Calculated properties

1. PdTa2S6 (space group C2/m): rev-vdW-DF2 ΔHf -0.92 eV atom⁻¹
2. LiY2PO6 (space group P21/c): r2SCAN ΔHf -3.13 eV atom⁻¹
3. γ-TiCu (space group P4/nmm): r2SCAN ΔHf -0.14 eV atom⁻¹ [measured: formation enthalpy = -22.25 kJ/mol, or -0.1153 eV/atom (calorimetry)]
4. Ca2HgSn (space group Fm-3m): r2SCAN ΔHf -0.73 eV atom⁻¹
5. PbSeO3 (space group P21/m): r2SCAN+rVV10 ΔHf -1.16 eV atom⁻¹ [measured: formation enthalpy = -127.3 kcal/mol (298 K)]
6. ScNbTc4 (space group F-43m): r2SCAN ΔHf -0.19 eV atom⁻¹
7. Sc2Co17 (space group R-3m): r2SCAN ΔHf -0.07 eV atom⁻¹
8. Si2O3(SO4) (space group C2): HSE06 ΔHf -2.21 eV atom⁻¹